First-principles data

Q: What does PBE give for trigonal Cu₂InAlO₄ (P-3m1, trigonal)?
A: The calculated smallest valence-to-conduction band gap at the same k-point is 1.374 eV.

Task: estimate the PBE result for Cd2HgSSe2 (I-4m2).
Answer: isotropic shear modulus μ (Hill approximation) 15.17 GPa, E_VRH 41.05 GPa, elastic stiffness constant C11 71.96 GPa, elastic stiffness constant C12 27.60 GPa, elastic stiffness constant C13 40.75 GPa and elastic stiffness constant C33 57.23 GPa

Task: estimate the PBE result for monoclinic B₄Al₄N₅P₃ (Pm, monoclinic).
Answer: D_calc 3.226 g/cm^3, average nearest-neighbor distance 1.783 Å, unit cell dimension a 4.102 Å, unit-cell parameter b 2.736 Å, c 14.40 Å and angle β between the conventional lattice vectors a and c 90.86 °

Q: What does PBEsol give for tetragonal ZrGeSi₂O₈ (I-4, tetragonal) ((001) in-plane biaxial strain of +0.75%)?
A: The cell volume per atom is 9.5 Å3/atom.

Q: What does PBEsol give for L12 Au₃Ag (Pm-3m, cubic)?
A: The near-Fermi-level density of states (DOS, window half-width ≈ 0.2 eV) is 0.266 states/eV per atom, the isotropic shear modulus μ (Hill approximation) is 30.73 GPa, the E_VRH is 86.62 GPa, the elastic stiffness constant C11 is 183.0 GPa, the elastic stiffness constant C12 is 147.8 GPa and the elastic stiffness constant C44 is 44.63 GPa.

Task: estimate the LDA result for monoclinic Pt₃Pd₄NiSi₈ (Pm, monoclinic) (external pressure of 9 GPa).
Answer: near-Fermi-level density of states (DOS, window half-width ≈ 0.4 eV) 0.247 states/eV per atom

Q: What does PBEsol give for tetragonal BaCaSn₂O₆ (P4/mmm, tetragonal)?
A: The electron effective mass is 0.19 m0.

Q: What does SevenNet-l3i5 (machine-learned potential) give for cubic Au₈S (F-43m, cubic)?
A: The cell volume per atom is 20.3 Å3/atom.

Task: estimate the PBE result for BaPbTi2O6 (P4/mmm).
Answer: D_calc 6.951 g/cm^3, average nearest-neighbor distance 2.165 Å, unit cell dimension a 5.658 Å, c 4.002 Å and Pb-site bond length averaged over the 12 nearest neighbours 2.824 Å

Q: What does PBEsol give for monoclinic Pd₃Cd₃Sb₂ (Pm, monoclinic) ((010) in-plane biaxial strain of +2%)?
A: The unit cell dimension a is 5.531 Å, the unit-cell parameter b is 4.356 Å, the c is 6.723 Å, the D_calc is 9.601 g/cm^3, the average nearest-neighbor distance is 2.740 Å and the shortest Sb nearest-neighbour distance is 2.673 Å.

Task: estimate the HSE06@PBE result for vacancy-ordered double perovskite Cs2SnCl6 (Fm-3m) (+1.5% biaxial strain in the (001) plane).
Answer: calculated smallest valence-to-conduction band gap at the same k-point 4.024 eV
Measurements on unstrained Cs2SnCl6 (vacancy-ordered double perovskite, Fm-3m) find a band gap of 3.9 eV.

Q: What does PBE give for Au (Im-3m)?
A: The mean Fermi velocity ⟨vF⟩ is 13.67 10⁵ m/s, the elastic stiffness constant C11 is 128.7 GPa, the elastic stiffness constant C12 is 138.3 GPa and the elastic stiffness constant C44 is 54.72 GPa.

Task: estimate the PBE+D3+SOC result for tetragonal HgCd₄S₄Se (I-4m2, tetragonal) (remark: doubtful: it includes the strain energy of another functional's geometry).
Answer: formation energy from the elements -0.62 eV per atom

Q: What does PBEsol give for monoclinic SnGe₂O₆ (C2/c, monoclinic) ((001) in-plane biaxial strain of -0.5%) (remark: without LO-TO splitting)?
A: The maximum zone-center phonon frequency (no LO-TO splitting) is 939 cm-1.

Task: estimate the PET-OMat-S (machine-learned potential) result for MnP-type FeP (Pnma, orthorhombic) ((001) in-plane biaxial strain of +4.5%).
Answer: cell volume per atom 12.0 Å3/atom
Experimentally, unstrained FeP (Pnma) has a volume of 11.80 Å³/atom (diffraction).

Q: What does PET-OMat-S (machine-learned potential) give for monoclinic MnPt₂CoB₂ (Cm, monoclinic)?
A: The lowest q = 0 optical phonon frequency ν_opt (minus sign if imaginary) is 97.25 cm-1.

Task: estimate the TPSS result for TiReFeIr (P4mm).
Answer: near-Fermi-level density of states (DOS, window half-width ≈ 0.2 eV) 0.662 states/eV per atom, mean Fermi velocity ⟨vF⟩ 3.056 10⁵ m/s, degree of spin polarisation around EF -26.28 % and highest spin magnetic moment among all atomic sites 1.617 μ_B

Q: What does HSE06@PBE give for Zn3Sb2S2Cl8 (C2/m)?
A: The calculated smallest valence-to-conduction band gap at the same k-point is 3.784 eV.

Q: What does PBE give for Heusler MnNi₂Ge (Fm-3m, cubic) (under uniaxial strain of -3% in the [001] direction)?
A: The near-Fermi-level density of states (DOS, window half-width ≈ 0.2 eV) is 0.677 states/eV per atom, the mean Fermi velocity ⟨vF⟩ is 3.914 10⁵ m/s, the degree of spin polarisation around EF is -25.97 % and the highest spin magnetic moment among all atomic sites is 3.257 μ_B.

Q: What does PBE give for tetragonal TiSiO₄ (I-4, tetragonal) (remark: doubtful)?
A: The electron effective mass is 3.76 m0.

Task: estimate the r2SCAN result for Y2Sc2AlInN6 (P2/m) (-4.5% biaxial strain in the (001) plane).
Answer: strain energy per atom 77.24 meV per atom and mean in-plane stress σ∥ (positive = tensile) -23.62 GPa

Q: What does revTPSS give for B1 ZrN?
A: The cell volume per atom is 12.0 Å3/atom.
In experiments on it, the volume is 11.99 Å³/atom (diffraction).

Task: estimate the PET-OMat-S (machine-learned potential) result for trigonal Pd₃AuSn₂ (P-3m1, trigonal).
Answer: cell volume per atom 17.8 Å3/atom

Q: What does PET-MAD-S 1.6 (machine-learned potential) give for rhombohedral Li₂Ca₄AgCd (R-3m, rhombohedral)?
A: The isotropic shear modulus μ (Hill approximation) is 16.64 GPa, the E_VRH is 41.36 GPa, the elastic stiffness constant C11 is 50.63 GPa, the elastic stiffness constant C12 is 16.19 GPa, the elastic stiffness constant C13 is 13.20 GPa and the elastic stiffness constant C33 is 54.51 GPa.

Q: What does PBE+U give for tetragonal LiNiRhF₆ (P4₂nm, tetragonal)?
A: The highest spin magnetic moment among all atomic sites is 1.840 μ_B.

Task: estimate the PET-MAD-S 1.6 (machine-learned potential) result for rhombohedral Al₃B₂N₃Sb₂ (R3m, rhombohedral) (external pressure of 4 GPa).
Answer: cell volume per atom 13.4 Å3/atom

Q: What does RPBE give for anatase-type ZrO₂ (I4₁/amd, tetragonal)?
A: The lowest q = 0 optical phonon frequency ν_opt (minus sign if imaginary) is 130.9 cm-1, the ε∞ (isotropic average) is 4.419, the isotropically averaged refractive index n(λ → ∞) is 2.102 and the linear birefringence (e-ray index minus o-ray index) is -0.048.
As measured, ZrO2 (baddeleyite, P21/c) has a size of the birefringence of 0.07 (greatest minus least index). As measured, ZrO2 (cubic, Fm-3m) has a refractive index of 2.16 (single crystal, at 589 nm, synthetic cubic zirconia gem). As measured, ZrO2 (phase not stated) has an electronic permittivity of 4.8 (from refractive index squared).

Task: estimate the PBEsol result for tetragonal In₂NAs (P-4m2, tetragonal).
Answer: elastic stiffness constant C44 36.56 GPa, Poisson's ratio (Hill) 0.340, Vickers hardness predicted by an empirical model 4.540 GPa, polycrystalline longitudinal sound velocity 4.436 km s⁻¹, speed of sound (shear waves, polycrystal) 2.183 km s⁻¹ and elastic Debye temperature θD 264.7 K

Task: estimate the r2SCAN result for Hg2ZnTe3 (Imm2) (+1.5% biaxial strain in the (010) plane).
Answer: strain energy per atom 3.421 meV per atom and mean in-plane stress σ∥ (positive = tensile) 1.097 GPa

Task: estimate the MEAM (force field) result for rhombohedral FePd (R-3m, rhombohedral).
Answer: isotropic shear modulus μ (Hill approximation) 47.56 GPa, E_VRH 130.5 GPa, E − E(P3m1) -20.37 meV per atom, Poisson's ratio (Hill) 0.372, polycrystalline longitudinal sound velocity 4.862 km s⁻¹ and speed of sound (shear waves, polycrystal) 2.198 km s⁻¹

Q: What does PET-OMAD-S (machine-learned potential) give for hexagonal WMoN₂ (P6₃/mmc, hexagonal)?
A: The energy difference ΔE with respect to the P3m1 arrangement having 12% dissimilar-atom pairs is 44.33 meV per atom.

Task: estimate the PBE result for cubic AuIn₅S₈ (F-43m, cubic) (remark: doubtful).
Answer: near-Fermi-level density of states (DOS, window half-width ≈ 0.4 eV) 0.049 states/eV per atom